monoclinic Co$_2$P$_2$SSe in P2$_1$
functional: HSEsol
computed band gap: 1.8 eV

orthorhombic Li$_2$S$_3$Si in Cmc2$_1$
functional: SCAN0
computed band gap: 5.1 eV

tetragonal Al$_2$Ir$_2$La in I4/mmm
functional: HISS+SOC
computed band gap: 0.0 eV

Hg2GeTe4 in I-4, +1.12% shear strain between [001] and [100]
functional: DFT (PBEsol)
remark: doubtful: the gap is so narrow that the bands may be crossed or inverted
computed band gap: 0.0 eV
observed: unstrained Hg2GeTe4 (I-4): band gap = 0.4 eV (polycrystal, Goldsmid-Sharp estimate from the measured Seebeck maximum)

Co3Nb2O8 in P-1
functional: vdW-DF-cx
computed band gap: 0.0 eV

tetragonal ordered Hf$_{0.5}$Zr$_{0.5}$N in P4/mmm
functional: DFT-LDA
computed band gap: 0.0 eV

orthorhombic AgPt$_2$Zn in Pmm2
functional: HSE12
computed band gap: 0.0 eV

orthorhombic ordered In$_{0.75}$Al$_{0.25}$As in Pmm2
functional: M06-SX
computed band gap: 1.0 eV

hexagonal CsIn$_2$RbSe$_4$ in P$\bar{6}$m2, on the lattice of RbCsSc2Se4
functional: r2SCAN+D3(BJ)+SOC
computed band gap: 1.9 eV

monoclinic Bi$_2$O$_7$Te$_2$ in C2/m, +2% uniaxial strain along [100]
functional: HSE06 hybrid DFT
computed band gap: 3.8 eV

monoclinic AsBa$_4$BiCd$_2$Sb$_2$ in Pm
functional: HSE06 hybrid DFT
computed band gap: 0.8 eV

YSc3S8 in P1
functional: RS-DDH
computed band gap: 2.4 eV

triclinic Ga$_2$MgSe$_3$Te in P1
functional: HSE06 hybrid DFT
computed band gap: 2.6 eV

YScAu2Ge2 in P3m1, -0.8% biaxial strain in the (0001) plane
functional: rev-vdW-DF2
computed band gap: 0.0 eV

cubic InV$_3$ in Pm$\bar{3}$n
functional: HSE12s
computed band gap: 0.0 eV
observed: band gap = 0 eV (A15, a metal, no gap)

CuAl3 in P21/m
functional: HISS
computed band gap: 0.0 eV

Mg2ScPd3 in P4/mmm
functional: r2SCAN+SOC
computed band gap: 0.0 eV

Zn3STe2 in Cc
functional: GW (G0W0@r2SCAN)
computed band gap: 2.5 eV

Ba4RhAsBrCl in P2/m
functional: GW (G0W0@r2SCAN)
computed band gap: 1.6 eV

tetragonal AgPd$_2$Sc$_3$ in P4/mmm
functional: DFT-LDA
computed band gap: 0.0 eV

tetragonal Al$_5$Co$_2$Ru$_3$ in P4/mmm
functional: HSE06 hybrid DFT
computed band gap: 0.0 eV

tetragonal Cs$_2$Li$_2$SSe in P4mm
functional: RS-DDH
computed band gap: 3.9 eV

hexagonal NaO$_2$Y in P6$_3$/mmc
functional: WC
computed band gap: 3.9 eV

trigonal ordered Mg$_{0.25}$Cd$_{0.75}$Te in P3m1
functional: evGW0@r2SCAN
computed band gap: 2.1 eV

Ga3AlSb4 in P-43m
functional: DFT (PBEsol)
computed band gap: 0.3 eV

tetragonal Au$_2$CaSi$_2$ in I4/mmm, on the lattice of CaAu2Ge2
functional: HISS
computed band gap: 0.0 eV

Ag2NaInI4 in P2/m
functional: HSE06 hybrid DFT
computed band gap: 2.0 eV

Ca4Au4AsP3 in Imm2
functional: r2SCAN meta-GGA
computed band gap: 0.0 eV

Ca2LaTaO6 in R-3, at 10 GPa
functional: optB88-vdW
computed band gap: 3.7 eV

tetragonal N$_2$NbZr in P4/mmm, +3.38% shear strain between [110] and [001]
functional: rMS-RPBEl
computed band gap: 0.0 eV

rhombohedral MnS$_2$ in R$\bar{3}$m, +3.6% biaxial strain in the (0001) plane
functional: HSE06 hybrid DFT
computed band gap: 0.2 eV
observed: unstrained MnS2 (Pa-3): band gap = 2.0 eV (approximate value quoted from Zhou et al.)

hexagonal FePd$_5$ in P$\bar{6}$2m
functional: rSCAN
computed band gap: 0.0 eV